DFT results

compound; space group; system; theory; remark; result; experimental value
trigonal Ti4VSi3 (titanium vanadium silicide); P-31m, No. 162; (0001) surface, slab: large; the study of adsorption in BEEF-vdW (on RPBE's structures); -; "spread of the adsorption energy of H over BEEF-vdW's ensemble 0.09 eV; spread of the adsorption energy of OH over BEEF-vdW's ensemble 0.29 eV; spread of the adsorption energy of H less that of OH over BEEF-vdW's ensemble 0.22 eV"; -
rhombohedral LaWN3 (lanthanum tungsten nitride); R3c, No. 161; -; QSGW; -; least direct gap by QSGW 2.37 eV; smallest direct gap 2.2 eV (powder)
orthorhombic ScGaTe3 (scandium gallium telluride); Cmc2_1, No. 36; -; rev-vdW-DF2; -; volume 31.0 Å³ per atom; -
monoclinic CuCdGaS3 (copper cadmium gallium sulfide); Cm, No. 8; Mg_Ga; the study of a defect (r²SCAN, along one configuration coordinate); -; width of the defect's emission band at half its height, at 300 K 0.14 eV; -
monoclinic Ca7Ni12ReO32 (calcium nickel rhenium oxide); Cm, No. 8; -; r²SCAN+U; -; volume 11.2 Å³ per atom; -
PtGeSe; Pca21; -; r²SCAN+rVV10; -; "shear modulus 79 GPa; Young's modulus 200 GPa"; -
trigonal Y2Bi2As2Se3; P-3m1, No. 164; -; the RPA on parting layers (on PBEsol's orbitals, with r²SCAN+D4's spacing and relaxation); -; exfoliation energy by the RPA 22.0 meV/Å²; -
Ruddlesden–Popper Ba3Zr2O7; -; -; r²SCAN; -; "depth of the self-trapped hole's level 1.59 eV; hole self-trapping energy 0.53 eV"; -
AgCdGaTe3; Cm; -; HSE; -; magnetic moment 0.00 μB per atom; -
tetragonal CuHg2AlS4 (copper mercury aluminum sulfide); I-42m, No. 121; -; r²SCAN; -; formation energy -0.58 eV per atom; -
tetragonal intermetallic Nb4NiGa; P4/mcc, No. 124; -; r²SCAN; -; bulk modulus 186 GPa; -
monoclinic Ag2In2SiSe6; Cc, No. 9; -; r²SCAN+rVV10; -; "binding energy of a hydrogen-like donor 18.6 meV; orbital radius of a hydrogen-like donor 35.0 Å; static permittivity that screens a point charge 11.1"; -
γ-Sr2GeSe4 (100) surface; -; -; r²SCAN+rVV10; -; surface energy 0.55 J/m²; -
YTi4Co5; P4/mmm; -; r²SCAN; the magnetic order is undecided; "largest atomic moment 1.47 μB; magnetisation 0.33 T; size of the spin polarisation at Fermi level 62 %; lead of parallel spins over the best other order 0.0 meV per magnetic atom"; -
orthorhombic Sm3AgN (samarium silver nitride); Imma, No. 74; -; r²SCAN; -; bulk modulus 84 GPa; -
rhombohedral Ti2SbTe2 (0001) surface; R-3m, No. 166; -; r²SCAN+D4; -; surface energy 0.16 J/m²; -
orthorhombic MgB4 (magnesium tetraboride); Pnma, No. 62; -; HSE; -; calculated band gap 0.67 eV; -
tetragonal spinel CuRh2O4; -; -; r²SCAN; -; bulk modulus 176 GPa; -
cubic W24Mo7Sb (tungsten molybdenum antimonide); Fm-3m, No. 225; (111) surface; r²SCAN; -; surface energy 3.15 J/m²; -
pyrite-type platinic oxide; -; -; r²SCAN; -; formation energy -0.57 eV per atom; PtO2 (phase not stated): formation enthalpy -134 kJ/mol (298 K)
monoclinic Ag2ZnIn2S5 (silver zinc indium sulfide); Cm, No. 8; -; HSE; -; formation energy -0.62 eV per atom; -
cubic Mg3ZnN (magnesium zinc nitride); Pm-3m, No. 221; (100) surface; r²SCAN; on the Mg2N side of (100), N next to Mg, H to Mg and N; "barrier to splitting adsorbed NH3 in r2SCAN 0.57 eV; barrier to splitting gaseous NH3 in r2SCAN 0.02 eV; transition-state energy for splitting NH3 in r2SCAN 0.02 eV"; -
orthorhombic intermetallic Fe2Ni5Ga (012) surface; Fmmm, No. 69; -; r²SCAN; on (012), next to Fe and Ni; energy of H2O's fragments side by side in r2SCAN -1.36 eV; -
TiIn23Al8P32; P-42m; -; r²SCANh; the magnetic order is undecided; magnetic moment 0.02 μB per atom; -
hexagonal Ca2La3Ge3 (calcium lanthanum germanide); P6_3/mcm, No. 193; (0001) surface; r²SCAN; -; surface energy 0.74 J/m²; -
BeGa32Sn8Sb16Te8; P1; no spin; r²SCAN+rVV10; -; "density 5.51 g/cm³; cohesive energy 3.13 eV/atom"; -
Zr3Si; P42/n; compare: mixture; GGA-PBEsol; -; "volume in PBEsol 19.97 Å³ per atom; formation energy in PBEsol -0.614 eV per atom"; formation enthalpy -52 kcal/mol (single crystal, 298.15 K)
Sc2BiTe; P63/mmc; -; r²SCAN; -; magnetic moment 0.00 μB per atom; -
monoclinic In7SbSe20; Cm, No. 8; -; r²SCAN+rVV10; -; "density 5.29 g/cm³; energy above competing phases 78 meV/atom; cohesive energy 3.06 eV/atom"; -
Hf2Mo2C3; C2/m; (31-1) surface; r²SCAN; -; adsorption energy of CO by r2SCAN -1.74 eV; -
Ag8Cd4Si4SeS15; Cm; -; r²SCANh; -; formation energy -0.59 eV per atom; -
ZrPtSi; Pnma; (210) surface; BEEF-vdW, on RPBE's structures; -; "adsorption energy of O by BEEF-vdW -1.92 eV; adsorption energy of OOH by BEEF-vdW 1.88 eV; adsorption energy of O less that of OOH by BEEF-vdW -3.81 eV"; -